Q: What does r2SCAN+SOC give for TiWSi (Pnma)?
A: The N(E) within ~0.4 eV of E_F is 0.431 states/eV per atom.

Q: What does PBEsol give for neutral H_i in Cr6P4Ti (#187) (33 atoms per supercell)?
A: The N(E) within ~0.4 eV of E_F is 0.972 states/eV per atom, the degree of spin polarisation around E_F is -1.58 % and the maximum local spin moment is 0.739 Bohr magnetons.

Task: estimate the PET-MAD-S 1.6 (machine-learned potential) result for As_P (site 2 of 2) in B2PSb (#160) (on 1 of 18 sublattice sites).
Answer: substitution energy E_sub 0.42 eV

Q: What does HSE06 give for neutral Va_Te (site 2 of 2) in AgScTe2 (#10) (supercell size: 32 atoms, reference: pure elements) (remark: doubtful: it includes the strain energy of another functional's geometry)?
A: The defect formation energy is 2.02 eV.

Experimentally, SnO2 (P42/mnm) has a volume of 11.91 Å³/atom (diffraction).
Task: estimate the PBEsol result for SnO2 (C2/m).
Answer: volume 12.9 Å^3/atom

Task: estimate the PBEsol result for the (010) surface of BiS2Sc (#15) (slab thickness = 7.3 Å).
Answer: specific surface energy 0.55 J m-2

Task: estimate the GAM result for In_Zn in PtSrZn (#187) (on 1 of 8 sublattice sites).
Answer: N(E) within ~0.4 eV of E_F 0.431 states/eV per atom

Q: What does PBEsol give for the (001) surface of Mo2O6W (#136) (slab thickness = 4.0 Å)?
A: The specific surface energy is 1.62 J m-2.

Q: What does PBEsol give for the (100) surface of Fe8Mn (#139) (slab thickness = 8.4 Å)?
A: The specific surface energy is 3.16 J m-2.

Task: estimate the PBEsol result for a 2D slab of ReS4W.
Answer: work function φ 5.50 eV

Task: estimate the r2SCAN+SOC result for neutral Va_Te (site 1 of 4) in ordered CdS0.125Te0.875 (#38) (supercell size: 32 atoms, reference: pure elements) (remark: doubtful: it includes the strain energy of another functional's geometry).
Answer: defect formation energy 2.65 eV

Task: estimate the HSE06 result for SrScAgSeTe2 (Cmcm).
Answer: computed min. direct gap 1.591 eV

As measured, Cu2GeMnS4 (Pmn21) has an ordered moment of 4.3 μB (for Mn, neutron diffraction).
Q: What does MS1 give for Cu2GeMnS4 (#31)?
A: The maximum local spin moment is 4.348 Bohr magnetons.

Task: estimate the r2SCAN result for Li_Zn (6-fold site) in TaZn2 (#194) (on 1 of 24 sublattice sites).
Answer: unit-cell parameter a 5.014 Å, c 8.011 Å, doped-site bond distance d_avg, averaged over the 6 nearest neighbours 2.451 Å and relative change in volume per atom -0.082 %

Task: estimate the PBEsol+D3(BJ) result for Cs2As2P (Fmmm).
Answer: volume 34.9 Å^3/atom

Q: What does PBEsol+D3(BJ) give for S_As (next to 2 B) in As4BGaIn2 (#25) (on 1 of 16 sublattice sites) (remark: doubtful: the moment doesn't fit the electron count, so bands are partly filled on this k-mesh)?
A: The net spin magnetisation per cell is 0.719 Bohr magnetons and the maximum local spin moment is 0.072 Bohr magnetons.

Q: What does r2SCAN give for a (110) surface slab of CrGaIrRu (ca. 10 Å thick, outermost chromium exchanged for molybdenum)?
A: The N(E) within ~0.2 eV of E_F is 0.423 states/eV per atom, the degree of spin polarisation around E_F is 25.28 % and the maximum local spin moment is 2.479 Bohr magnetons.

Task: estimate the PET-OMat-S+D3(BJ) (machine-learned potential) result for Cl6GeRbSc (#149) (remark: without LO-TO splitting).
Answer: maximum zone-center phonon frequency (no LO-TO splitting) 301 1/cm

Q: What does LDA give for Si_P in ordered AlP0.25As0.75 (#115) (on 1 of 4 sublattice sites) (remark: doubtful)?
A: The net spin magnetisation per cell is 0.226 Bohr magnetons and the maximum local spin moment is 0.091 Bohr magnetons.

Task: estimate the r2SCAN+D3(BJ) result for P_Te (site 1 of 2) in ordered HfSe1.5Te0.5 (#156) (on 1 of 8 sublattice sites).
Answer: substitution energy E_sub 0.90 eV

Q: What does HSE12 give for the (10-10) surface of Cu3Ge2La (#194) (slab thickness = 10.6 Å) (remark: doubtful: it includes the strain energy of another functional's geometry)?
A: The specific surface energy is 1.42 J m-2.

Q: What does HSE06 give for the (001) surface of Ni4Pt5 (#12) (slab thickness = 7.6 Å)?
A: The work function φ is 4.73 eV.

Q: What does PET-MAD-S 1.6 (machine-learned potential) give for N5Zr6 (#12) (remark: without LO-TO splitting)?
A: The maximum zone-center phonon frequency (no LO-TO splitting) is 539 1/cm.

Task: estimate the HSE12 result for the (010) surface of Cl2K (#12) (slab thickness = 10.8 Å) (remark: doubtful: it includes the strain energy of another functional's geometry).
Answer: specific surface energy 0.28 J m-2

Q: What does HSE06 give for Bi2S2Se (#71)?
A: The computed bandgap is 1.23 eV.

Task: estimate the AM05 result for the (010) surface of Ca2YAu2AgIn3 (Amm2) (6.8 Å film) (remark: doubtful: it includes the strain energy of another functional's geometry).
Answer: specific surface energy 1.08 J m-2

Q: What does PBEsol give for a neutral Ge vacancy in Ca3Ga2Ge2 (Immm) (35-atom cell)?
A: The N(E) within ~0.4 eV of E_F is 0.388 states/eV per atom.

Q: What does HSE06 give for the (11-20) surface of beta-USi2 (P6/mmm) (4.0 Å film)?
A: The computed bandgap is 0.00 eV.

Q: What does PBEsol give for the (11-20) surface of ordered Mg0.25Cd0.75S0.5Se0.5 (#160) (slab thickness = 8.4 Å)?
A: The conduction band minimum below the vacuum level is 4.17 eV.

Q: What does HSE06 give for In4MgNi2 (#166)?
A: The N(E) within ~0.4 eV of E_F is 0.381 states/eV per atom.

Q: What does HSE06 give for half-Heusler BiCoZr?
A: The volume is 19.3 Å^3/atom.

Q: What does r2SCAN give for GdPd2Si3 (#191)?
A: The N(E) within ~0.4 eV of E_F is 0.368 states/eV per atom, the degree of spin polarisation around E_F is -1.30 %, the Hill shear modulus is 37.52 GPa, the E_VRH is 103.1 GPa, the C11 is 181.9 GPa and the C12 is 122.5 GPa.